Simulation summary

YTaO4 (I-4m2) | RPBE (remark: doubtful: it includes the strain energy of another functional's geometry) | formation energy -3.07 eV/atom; vs experimental value: YTaO4 (M' monoclinic, P2/c): formation enthalpy -2067 kJ/mol (powder, 298 K, oxide melt solution calorimetry with literature oxide enthalpies)
MgTiH3 (Cmcm) | DFT (LDA) (remark: doubtful: it includes the strain energy of another functional's geometry) | formation energy -0.35 eV/atom